Computed values

DFT-PBEsol predicts that K$_4$SnPbSe$_2$Te$_2$ (space group Pm) (remark: doubtful) has a direction-averaged optical dielectric constant of 6.052 and a zero-frequency electronic refractive index (directional average) of 2.460. DFT-PBEsol predicts that MoPd$_2$Ir (space group Cmcm) has an aggregate compressional wave velocity V$_P$ of 5.327 km/s, a S-wave velocity of the polycrystalline material of 2.649 km/s and a Debye temperature (elastic) of 363.2 K. DFT-r2SCAN gives MgCdPt2In2 (space group P-4m2) a V/N of 21.4 Å^3/atom. MGGAC gives InGaAl₂P₂Sb₂ (space group #6) a directionally averaged hole effective mass (harmonic mean) of 0.316 m_0. DFT-HSE06 gives trigonal barium disilicide (-0.8% uniaxial strain along [11-20]) a N(E) within ~0.2 eV of E$_F$ of 0.224 states/eV per atom and a Fermi velocity averaged over the Fermi surface of 6.249 10⁵ m/s. WC gives Mg$_2$ZrCu (space group P4/mmm) a N(E) within ~0.2 eV of E$_F$ of 0.693 states/eV per atom and a Fermi velocity averaged over the Fermi surface of 4.874 10⁵ m/s. SevenNet-l3i5 (machine-learned potential) predicts that Cs$_2$Co$_4$Se$_3$S (space group Amm2) has a ΔE$_f$ of -0.53 eV/atom. Measurements on Ga2Te5 (I4/m) find a smallest direct gap of 1.36 eV (film, optical absorption corrected for scattering). DD-r²SCANH+SOC predicts that digallium pentatelluride (space group I4/m) (-2.4% uniaxial strain along [001]) has a calculated bandgap energy of 1.58 eV. DFT-PBEsol gives Na2H2S (space group C2/c) a lowest ω$_{opt}$(Γ) (< 0 if imaginary) of 86.89 1/cm, a direction-averaged optical dielectric constant of 3.733 and a zero-frequency electronic refractive index (directional average) of 1.932. DFT-r2SCAN gives SrZn2F6 (space group P-31m) (+2% uniaxial strain along [1-100]) an average Poisson strain of -0.822 %. DFT (LDA) gives Ti$_6$NiAs$_2$ (space group P$\bar{6}$2m) a calculated bandgap energy of 0.00 eV. DFT-r2SCAN predicts that lanthanum yttrium oxide (space group P$\bar{6}$m2) has an a-axis length of 6.154 Å, a c of 3.148 Å, a theoretical density of 4.436 g/cm³ and an average distance from each atom to its closest neighbor of 2.338 Å. LDA+SOC predicts that HfMoSi$_2$C$_4$ (space group P3m1) (-1% biaxial strain in the (0001) plane) (remark: doubtful: the average over energy may be far from the value at the Fermi level itself, and can even change the other way) has a N(E) within ~0.2 eV of E$_F$ of 0.389 states/eV per atom. DFT-HSE06 gives Ba$_2$PdGe (space group R3m) a N(E) within ~0.2 eV of E$_F$ of 0.410 states/eV per atom and a Fermi velocity averaged over the Fermi surface of 4.370 10⁵ m/s. r²SCAN+D4 gives AgCd$_2$GaO$_4$ (space group Pmn2$_1$) a V/N of 14.7 Å^3/atom. DFT-HSE06 gives inverse spinel Mg2TiO4 (space group Imma) a calculated bandgap energy of 4.41 eV.